Computed values

DFT-HSE06 gives HgIn<sub>2</sub>S<sub>4</sub> (Fd-3m, cubic) (at the r2SCAN geometry) a computed band gap of 1.42 eV. In the lab, it shows a band gap of 2.0 eV (spinel).
HSE06 with spin-orbit coupling gives Ba<sub>3</sub>Ta<sub>2</sub>Se<sub>9</sub> (P2<sub>1</sub>/c, monoclinic) (geometry: r2SCAN-rVV10) a computed band gap of 1.89 eV. In the lab, Ba3Ta2Se9 (P21/c) shows a band gap of 1.6 eV (monoclinic Ba3TM2Se9 type, powder, 298 K, UV-vis diffuse reflectance).
optB86b-vdW predicts that filled skutterudite CeRu4Sb12 has a computed band gap of 0.22 eV. In experiments on it, the optical gap is 0.05 eV (filled skutterudite, zero gap from resistivity, optical).
revTPSS predicts that KOs<sub>2</sub>O<sub>6</sub> (Fd-3m, cubic) has a computed band gap of 0.00 eV. Experiment gives it a band gap of 0 eV (β-pyrochlore, a metal, no gap).
r²SCAN with spin-orbit coupling gives cubic CsPbCl<sub>3</sub> (geometry: r2SCAN-rVV10) a computed band gap of 1.07 eV.
r²SCANh predicts that rock-salt PbSe (Fm-3m) (on the r2SCAN+rVV10 structure) has a computed band gap of 0.95 eV. As measured, it has a band gap of 0.27 eV (powder, diffuse reflectance).
DFT-HSE06 predicts that chalcopyrite CuGaTe<sub>2</sub> (geometry: r2SCAN-rVV10) has a computed band gap of 1.39 eV. As measured, it has a band gap of 1.23 eV (chalcopyrite).
PBE0 predicts that Bi7O5F11 (C2) (on the r2SCAN structure) (remark: it relaxed far from the starting structure) has a computed band gap of 6.04 eV. As measured, it has a band gap of 4.05 eV (UV-vis diffuse reflectance).
HSE06+D3 gives KYbSiS<sub>4</sub> (P2<sub>1</sub>, monoclinic) a computed band gap of 2.16 eV. Measurements on KYbSiS4 (monoclinic) find a band gap of 2.34 eV (single crystal).
r²SCAN0 gives BaLa<sub>2</sub>ZnO<sub>5</sub> (I4/mcm, tetragonal) a computed band gap of 5.72 eV. As measured, BaLa2ZnO5 (I4/mcm) has an optical gap of 4.7 eV (roughly, from a Tauc plot for an indirect gap, at an unstated temperature, by diffuse reflectance, on a powder).
DFT-r2SCAN predicts that reedmergnerite (NaSi<sub>3</sub>BO<sub>8</sub>) has a computed band gap of 6.02 eV.
RPBE predicts that cubic GeTe has a computed band gap of 0.45 eV. When GeTe (R3m) is measured, the optical gap is 0.8 eV (crystalline, approximate absorption edge, probably Burstein-shifted above the true gap).